MnFe$_2$P$_3$O$_{12}$ [C2/c, No. 15]; r²SCAN+U; volume: 11.9 Å³ per atom
In$_3$Ag$_4$Sc$_2$ [P$\bar{3}$m1, No. 164]; r²SCAN; volume: 19.9 Å³ per atom
Pt$_2$Sc$_2$Ge$_3$ [Cmcm, No. 63]; r²SCAN; volume: 17.6 Å³ per atom
PuRb$_2$Cs$_3$F$_9$ [P$\bar{3}$m1, No. 164]; r²SCAN+U; volume: 25.3 Å³ per atom
Y$_6$SiP$_2$S$_3$ [C2/m, No. 12]; r²SCAN; volume: 22.5 Å³ per atom
NpNF [Pmmn, No. 59]; r²SCAN; volume: 14.5 Å³ per atom
Li6MgPb2 [P-3m1]; r²SCAN; volume: 18.7 Å³ per atom
Pd$_3$SrSi [Imma, No. 74]; r²SCAN; volume: 20.0 Å³ per atom
monoclinic NiMg$_2$H$_4$; r²SCAN; volume: 9.5 Å³ per atom; vs experiment: NiMg2H4 (C2/m): volume 9.81 Å³/atom (diffraction)
ZnIr$_2$CaSi [P4/nmm, No. 129]; r²SCAN; volume: 17.1 Å³ per atom
ZnAu$_2$Ag [Imm2, No. 44]; r²SCAN; volume: 16.6 Å³ per atom
SrNa$_6$Br$_8$ [Fm$\bar{3}$m, No. 225]; r²SCAN+rVV10; volume: 28.0 Å³ per atom
SmErS2Br2 [Pmm2]; r²SCAN+rVV10; volume: 29.4 Å³ per atom
C$_{18}$H$_{24}$CuN$_2$O$_{16}$S$_2$ [P$\bar{1}$, No. 2]; r²SCAN+rVV10; volume: 9.1 Å³ per atom
Ga$_3$Cr$_4$V$_2$C$_3$ [C2/c, No. 15]; r²SCAN; volume: 11.5 Å³ per atom
VPd3 [Pm-3m]; r²SCAN; volume: 14.6 Å³ per atom; vs experiment: VPd3 (I4/mmm): volume 14.34 Å³/atom (diffraction)
CuMn$_2$ [P$\bar{1}$, No. 2]; r²SCAN; volume: 13.3 Å³ per atom
Sn$_2$Ti$_2$K$_2$O$_7$ [P$\bar{3}$m1, No. 164]; r²SCAN; volume: 18.2 Å³ per atom
TcLiCsBr$_6$ [P312, No. 149]; r²SCAN+rVV10; volume: 35.2 Å³ per atom
CuIrTa [Imm2, No. 44]; r²SCAN; volume: 14.5 Å³ per atom
CdRb$_2$P$_2$O$_6$ [R$\bar{3}$m, No. 166]; r²SCAN; volume: 15.1 Å³ per atom
Nb$_2$BaF$_{12}$ [P1, No. 1]; r²SCAN; volume: 16.5 Å³ per atom
Zr$_4$GeC$_2$Sb [P$\bar{6}$m2, No. 187]; r²SCAN; volume: 17.3 Å³ per atom
GaFeNd$_3$Se$_7$ [P6$_3$, No. 173]; r²SCAN; volume: 25.0 Å³ per atom; vs experiment: volume 24.27 Å³/atom (293 K, diffraction)